DFT results

## zinc-blende AlP (space group F-43m)
DFT (LDA) results
remark: without LO-TO splitting
top zone-centre optical mode: 439 cm^-1
experimental value: zone-centre TO phonon = 439 cm⁻¹ (sphalerite, 298 K)

## Al5AsSb4 (space group P4/mmm)
optB86b-vdW results
remark: doubtful
DOS near EF (about ±0.2 eV): 0.438 states/eV per atom

## Pb2HfTiO6 (space group Pmm2), +1.6% biaxial strain in the (001) plane, other dimensions held
MACE-MPA-0 (machine-learned potential) results
strain energy per atom: 6.864 meV/atom
direction-averaged in-plane stress σip (positive for tension): 4.746 GPa

## InVO4 (space group I4_1/a)
PET-MAD-S 1.6 (machine-learned potential) results
volume: 11.0 Å^3/atom
experimental value: InVO4 (Cmcm): volume = 13.53 Å³/atom (diffraction)

## BiSb (space group P2/m), +1.5% shear strain between [001] and [010]
DFT-PBEsol results
strain energy per atom: 0.351 meV/atom
shear stress component: 0.232 GPa

## CdMnAsCl (space group R3m)
PET-OMat-S (machine-learned potential) results
remark: not the ground state
min. optical phonon freq. at Γ (imag. as negative): 25.43 cm^-1

## Cs2PbF6 (space group Fm-3m), at 0.5 GPa
DFT-r2SCAN results
volume: 21.1 Å^3/atom

## Fe4Co3Ni (space group Im-3m), -1% strain applied along the [111] axis
MEAM (force field) results
volume: 11.5 Å^3/atom

## YLi3 (space group Fm-3m)
rev-vdW-DF2 results
DOS near EF (about ±0.2 eV): 1.147 states/eV per atom
mean Fermi speed: 2.925 10⁵ m/s
elastic constant C11: 20.60 GPa
elastic constant C12: 22.64 GPa
elastic constant C44: 4.82 GPa

## Ga5Al3P4As4 (space group Cm)
SevenNet-l3i5+D3(BJ) (machine-learned potential) results
elastic-constant Debye temperature TD: 346.2 K

## TaMo3As4 (space group P-6m2), -1% strain applied along the [0001] axis
optB88-vdW results
volume: 17.0 Å^3/atom

## L10 PtPd (space group P4/mmm)
DFT-PBEsol results
min. optical phonon freq. at Γ (imag. as negative): 150.3 cm^-1

## Cs2PbSnI6 (space group P4/mmm)
DFT-PBE results
remark: without LO-TO splitting
top zone-centre optical mode: 107 cm^-1

## Zn3SeTe2 (space group I-4m2)
DFT (LDA) results
volume: 25.9 Å^3/atom

## Sb2Te3, 2D form, uniaxial ε = +0.8% along the shortest lattice translation
DFT-PBE results
min. optical phonon freq. at Γ (imag. as negative): 44.38 cm^-1

## CSi3 (space group P-4m2)
PW91 results
calculated E_gap: 0.00 eV

## InS, 2D form
DFT-PBEsol results
ionisation energy: 6.55 eV

## GeSiO4 (space group P2_1)
PET-OMat-S+D3(BJ) (machine-learned potential) results
volume: 14.1 Å^3/atom

## Zn4S3Se (space group P3m1)
SevenNet-l3i5 (machine-learned potential) results
volume: 21.1 Å^3/atom

## K3MoCl6 (space group Fm-3m)
DFT-PBE results
net magnetic moment μ: 0.30 μB per atom

## ScF3 (space group Pm-3m)
DFT-r2SCAN results
volume: 16.5 Å^3/atom
experimental value: volume = 16.15 Å³/atom (300 K, diffraction)

## InGaTe2, 2D form
PET-OMat-S (machine-learned potential) results
min. optical phonon freq. at Γ (imag. as negative): 37.25 cm^-1

## TiSiO4 (space group C2)
rigid-ion Morse (force field) results
min. optical phonon freq. at Γ (imag. as negative): 14.31 cm^-1

## orthorhombic BaCl2 (space group Pnma)
DFT-PBEsol results
distance from barium to the furthest atom in its first coordination sphere: 3.531 Å

## CuAu-ordered GaAlN2 (space group P-4m2), +2% biaxial strain in the (001) plane
DFT-PBE results
a: 3.231 Å
lattice parameter c: 4.365 Å
mass density: 4.544 g/cm3
mean nearest-neighbour (NN) spacing: 1.935 Å
distance from nitrogen to the closest atom in its first coordination shell: 1.919 Å
distance from nitrogen to the furthest atom in its first coordination sphere: 1.981 Å

## TiGaAl2Sb4 (space group P-4m2)
DFT-PBE results
DOS near EF (about ±0.2 eV): 0.564 states/eV per atom
electron spin polarization in an energy window around EF: 99.47 %
modulus of rigidity (Hill average): 16.17 GPa
Young's modulus (Voigt–Reuss–Hill average): 43.49 GPa
elastic constant C11: 76.12 GPa
elastic constant C12: 24.11 GPa

## InScN2 (space group P3m1)
DFT-PBE results
calculated E_gap: 1.38 eV

## Sc2TiSiO7 (space group Cm), -0.5% strain applied along the [100] axis
DFT-PBEsol results
calculated Eg (direct): 4.143 eV

## Mg3PAs (space group Pmm2), +3% biaxial strain in the (001) plane
DFT-PBEsol results
a: 4.358 Å
b lattice parameter: 4.464 Å
lattice parameter c: 6.097 Å
mass density: 2.503 g/cm3
mean nearest-neighbour (NN) spacing: 2.643 Å
distance from phosphorus to the closest atom in its first coordination shell: 2.617 Å

## Pb2BiTaO6 (space group Amm2), (001) plane strained biaxially by -2.25%, remaining dimensions unchanged
DFT-PBEsol results
mean nearest-neighbour (NN) spacing: 2.055 Å
distance from tantalum to the closest atom in its first coordination shell: 1.853 Å
distance from tantalum to the furthest atom in its first coordination sphere: 1.892 Å

## Sr2Pd5Cd5 (space group P-6m2), +2.4% biaxial strain in the (0001) plane, other dimensions held
DFT-PBEsol results
calculated E_gap: 0.00 eV

## beta-Si3N4 (space group P6_3/m), P63/m symmetry prior to optimization
DFT-PBE results
calculated Eg (direct): 4.519 eV
experimental value: Si3N4 (cubic spinel, Fd-3m): band gap = 4.8 eV (powder, soft X-ray absorption and emission spectroscopy)